At the LDA level, the (100) facet of Hf1 O2 (space group No. 137) (d_slab = 3.6 Å) shows an ionization potential of 6.49 eV.

According to vdW-DF-cx, the (11-20) facet of N2 Ti1 Zr1 (space group No. 187) (d_slab = 7.6 Å) has a work function of 3.09 eV.

According to PET-OMat-S (machine-learned potential), the (10-10) surface of Nb2CN (space group R-3m) (3.6 Å film) has a surface energy of 2.21 J/m².

At the r2SCAN level, SnGe (space group Pmma) shows a volume of 28.9 Å³ per atom.

At the MACE-MPA-0 (machine-learned potential) level, neutral Va_In (site 3 of 4) in In4 O3 Te3 (space group No. 1) (pure-element reservoirs, 30-atom supercell) shows a defect formation energy of 1.57 eV.

At the HSE06@PBE level, the (11-20) surface of MgZnSSe (space group R3m) (4.0 Å film) shows an ionization potential of 7.04 eV.

According to PBEsol, the (11-20) facet of Al1 As2 Cu1 Li2 (space group No. 160) (d_slab = 6.2 Å) has a mean distance to the nearest neighbour of 2.447 Å, a distance between the film's outermost nuclei of 4.700 Å and a shortest distance between two atoms of 2.357 Å.

According to r2SCAN, a neutral O vacancy in Ba2NaOsO6 (space group Fm-3m) (30-atom cell) has a net spin moment of the cell of 5 μB and a largest spin moment on one atom of 0.696 μB.

According to r2SCAN+D3(BJ), a sheet of InGa2Se3 (space group Cm) (2 layers) (remark: doubtful) has an ionization potential of 5.63 eV.

According to PBEsol, tetragonal CsHF2 has a static permittivity of 6.9.

At the PBE+D3(BJ) level, a neutral Bi vacancy (site 2 of 6) in Bi3Te2Se (space group P3m1) (36-atom cell, from the pure elements) shows a defect formation energy of 1.90 eV.

At the PBE level, the (110) facet of H1 I1 Na1 Rb1 (space group No. 99) (d_slab = 6.1 Å) shows a distance between the film's outermost nuclei of 3.640 Å and a shortest distance between two atoms of 2.132 Å.

At the PET-OMat-S (machine-learned potential) level, neutral Va_Nb in Nb1 P1 S1 (space group No. 71) (pure-element reservoirs, 30-atom supercell) shows a defect formation energy of 3.11 eV.

According to PET-OMAD-S (machine-learned potential), a sheet of Mo1 Te4 W1 (space group No. 12) (1 layer thick) (remark: doubtful: it includes the strain energy of another functional's geometry) has an energy of formation of -0.12 eV per atom.

According to HSE06, a sheet of Bi6 S1 Se2 Te6 has an electron affinity of 4.50 eV.

According to r2SCAN, Cr_Mn in rutile MnF2 (1 out of 8) has a net spin moment of the cell of 1 μB and a largest spin moment on one atom of 4.606 μB.

At the SevenNet-0 (machine-learned potential) level, neutral Ge_Sn in Ge2 Si1 Sn1 (space group No. 115) (pure-element reservoirs, 32-atom supercell) shows a defect formation energy of -0.10 eV.

According to r2SCAN, the (001) facet of rock-salt TiC (space group No. 225) (d_slab = 12.9 Å) has a surface energy of 1.79 J/m². Measurements on TiC (Fm-3m) find a mean surface energy of 1.19 J/m² (face).

According to SevenNet-l3i5+D3(BJ) (machine-learned potential), ScInO3 (space group R32) has an energy of formation of -2.61 eV per atom.

According to LDA, the (100) facet of Bi1 Cu1 O1 Se1 (space group No. 129) (d_slab = 7.8 Å) has an ionization potential of 4.52 eV.

According to PBEsol, the (110) facet of Al1 Ga1 N2 (space group No. 123) (d_slab = 6.2 Å) has an electron affinity of 3.92 eV.

At the PBE+D3(BJ) level, alpha-BeI2 shows a density of 4.378 g/cm³, a mean distance to the nearest neighbour of 2.412 Å, a lattice constant a of 5.936 Å, a lattice constant b of 11.27 Å, a lattice constant c of 5.962 Å and a mean distance from I to its 2 nearest neighbours of 2.412 Å. Measurements on it find a density of 4.325 g/cm³ (orthorhombic, 298 K) and a = 6.025, b = 11.316, c = 6.035 Å (diffraction, on the paper's own axes).

At the MACE-MPA-0 (machine-learned potential) level, Ba1 Ca1 O6 Ru1 Ti1 (space group No. 47) (remark: doubtful: the cell and its end members may not have kept one structure) shows an energy of mixing from Ba2TiRuO6 and Ca2TiRuO6 in the P4/mmm structure of 5.122 meV/atom.

At the SevenNet-0 (machine-learned potential) level, O8 Si3 Sn1 (space group No. 5) shows a volume of 16.5 Å³ per atom.